Calculated properties

crystal, symmetry, system, theory, remark, result, lab value
PbZnSTe, I-4m2, on the lattice of PbCdSTe, HSE, doubtful, computed energy band gap 0.26 eV, -
GaOBr, Pmmn, -, rev-vdW-DF2, -, electron effective mass 0.26 m₀, -
beta-HgS, F-43m, -, vdW-DF3-opt2, -, computed energy band gap 0.00 eV, "HgS (F-43m): optical gap 0.54 eV (film, absorption edge from transmission and reflection)"
Au2Pd3Ti, "Cmmm, No. 65", -, HISS, -, electronic DOS in a window of about ±0.2 eV centered on the Fermi energy 0.330 states/eV per atom, -
BaSnCu2P2, P-3m1, -, HSE, doubtful: it includes the strain energy of another functional's geometry, formation enthalpy -0.38 eV per atom, -
Ag5Zn3, "P2/m, No. 10", -, GGA-PBEsol, -, lowest zone-center optical phonon frequency (negative if imaginary) 51.99 cm^-1, -
AgCo2S4, "Fd-3m, No. 227", -, GGA-PBEsol, -, average volume per atom 15.8 Å3/atom, -
Co2Pt, "Cm, No. 8", -, GGA-PBEsol, doubtful, extinction coefficient at 589 nm 4.658; extinction coefficient at 193 nm 1.552, -
In3Ru, "P42/mnm, No. 136", -, r²SCANh, -, computed energy band gap 0.74 eV, -
SSc6Sn2, "P-3m1, No. 164", -, r²SCAN, -, volumetric mass density 4.522 g/cc; mean nearest-neighbour distance 2.616 Å; length of lattice vector a 6.538 Å; length of lattice vector c 5.349 Å; average of the 6 shortest interatomic distances from the S site 2.457 Å, -
Mn3Nb2Ru3, "Cmmm, No. 65", -, PET-OMat-S (machine-learned potential), -, lowest zone-center optical phonon frequency (negative if imaginary) 117.0 cm^-1, -
Mn3W5, "I4/mmm, No. 139", -, GGA-PBEsol, doubtful, volumetric mass density 16.28 g/cc; mean nearest-neighbour distance 2.599 Å; length of lattice vector a 4.284 Å; length of lattice vector c 12.05 Å; average of the 8 shortest interatomic distances from the W site 2.624 Å, -
Cd4Hg2S3Se3, "P3m1, No. 156", at 3 GPa, MS2, -, computed energy band gap 0.43 eV, -
PrRbSe2, "R-3m, No. 166", at 1.5 GPa, GGA-PBEsol, -, length of lattice vector a 4.251 Å; length of lattice vector c 23.29 Å; volumetric mass density 5.254 g/cc; mean nearest-neighbour distance 3.030 Å; d_min(Se–first shell) 2.918 Å; distance from Se to its farthest first-shell neighbor 2.918 Å, "PrRbSe2 (R-3m) at ambient pressure: a = 4.352, c = 23.655 Å (153 K, X-ray diffraction)"
Mn2NiSi, "I4/mmm, No. 139", -, DFT-LDA, -, total magnetic moment per atom 0.75 μB/atom, -
NiO4V, "P2/c, No. 13", [010] axis strained uniaxially by -1.5%, SevenNet-0 (machine-learned potential), -, average volume per atom 10.3 Å3/atom, -